{"formula": "Ag₂TeS₂Se", "sg": "Cc", "case": "Po_Te defect, 1 of 8 replaced", "xc": "DFT-LDA", "remark": "doubtful: it includes the strain energy of another functional's geometry", "substitution energy [eV]": -0.04}
{"formula": "SnYMg₂N", "sg": "P4/mmm", "case": "Cᵢ× defect, 30-atom simulation cell", "xc": "TM", "density of states within about 0.4 eV of the Fermi level [states/eV per atom]": 0.118}
{"formula": "HgSe", "case": "sheet", "xc": "r2SCAN meta-GGA", "electron affinity [eV]": 4.01}
{"formula": "NiZrSi", "sg": "Imm2", "case": "(100)-oriented surface, 7.8 Å slab", "xc": "DFT-LDA", "remark": "doubtful: it includes the strain energy of another functional's geometry", "surface energy [J/m2]": 2.59}
{"formula": "ordered W₀.₂₅Mo₀.₇₅Ru₃", "sg": "P6̄m2", "case": "Mo_Ru× defect (next to 3 Mo, 8 Ru and 1 W), relative to the pure elements, supercell of 48 atoms", "xc": "PET-OMat-S (machine-learned potential)", "formation energy [eV]": 0.49}
{"formula": "K₂TeBr₄I₂", "sg": "C2/m", "case": "I_Te× defect, 36-atom simulation cell", "xc": "SOGGA", "net spin moment of the cell [μB]": 1, "largest spin moment on one atom [μB]": 0.220}
{"formula": "stannite copper iron tin sulfide", "case": "(100)-oriented surface, 5.4 Å slab", "xc": "GGA-PBEsol", "remark": "not the ground state", "work function [eV]": 5.20}
{"formula": "AlGaIn₂P₂As₂", "sg": "C2", "xc": "SevenNet-0 (machine-learned potential)", "bulk modulus [GPa]": 61}
{"formula": "MgPd8", "sg": "I4/mmm", "xc": "GGA-PBEsol", "density of states within about 0.2 eV of the Fermi level [states/eV per atom]": 1.213}
{"formula": "Hf2NbGa", "sg": "P4/mmm", "case": "(110) surface, 7.3 Å film", "xc": "HSE06 hybrid DFT", "remark": "doubtful: it includes the strain energy of another functional's geometry", "surface energy [J/m2]": 1.92}
{"formula": "Al₃Ga₂Ag", "sg": "C2/m", "case": "(010)-oriented surface, 8.7 Å slab", "xc": "mBEEF", "remark": "doubtful: it includes the strain energy of another functional's geometry", "surface energy [J/m2]": 0.76}
{"formula": "Ta4B7P", "sg": "P6/mmm", "case": "far pair", "xc": "PET-OMat-S (machine-learned potential)", "interaction energy of the pair (negative for attraction) [eV]": -0.625}
{"formula": "Cu₂Ti", "sg": "Cmcm", "case": "(100)-oriented surface, 11.8 Å slab", "xc": "HSE06 hybrid DFT", "work function [eV]": 4.87}
{"formula": "Sn₂Si₅C", "sg": "Pm", "xc": "PET-OMat-S (machine-learned potential)", "formation energy [eV/atom]": 0.31}
{"formula": "Zr₄CN", "sg": "I4₁md", "case": "(110)-oriented surface, 8.1 Å slab", "xc": "HSE06 hybrid DFT", "work function [eV]": 3.03}
{"formula": "Mo₂FeCsO₈", "sg": "P3̄m1", "case": "V_Mo× defect, 36-atom simulation cell", "xc": "SOGGA", "remark": "not the ground state", "net spin moment of the cell [μB]": 11, "largest spin moment on one atom [μB]": 3.883}
{"formula": "Ga₂Au₂HfLa", "sg": "P6̄m2", "xc": "GGA-PBEsol", "formation energy [eV/atom]": -0.70}
{"formula": "Zn₅VHf₆", "sg": "Cmmm", "case": "(010)-oriented surface, 6.9 Å slab", "xc": "GGA-PBEsol", "mean distance to the nearest neighbour [Å]": 2.763, "distance between the film's outermost nuclei [Å]": 4.727, "shortest distance between two atoms [Å]": 2.702}
{"formula": "GeSb₄Se₄", "sg": "P3̄m1", "case": "In_Ge defect, 1 of 4 replaced", "xc": "rVV10", "substitution energy [eV]": -0.40}
{"formula": "BeMgSi₂P₄", "sg": "I4̄", "xc": "HSE03", "volume [Å³/atom]": 18.7}
{"formula": "Al₂Cu₃Y", "sg": "Cmcm", "case": "Lu_Y defect, 1 of 4 replaced", "xc": "r²SCAN+SOC", "remark": "doubtful: it includes the strain energy of another functional's geometry", "substitution energy [eV]": 0.31}
{"formula": "Pt₄LaCa", "sg": "F4̄3m", "case": "Ni_Pt defect, 1 of 16 replaced", "xc": "GGA-PBEsol", "substitution energy [eV]": 0.86}
{"formula": "MoP2", "sg": "Cmc21", "xc": "HISS", "computed band gap [eV]": 0.00, "expt.": "band gap = 0 eV (orthorhombic Cmc21, metallic, no gap)"}
{"formula": "Ga2Se2Te", "sg": "I41md", "case": "S substituting for Se, 1 in 12", "xc": "r2SCAN meta-GGA", "substitution energy [eV]": -0.20}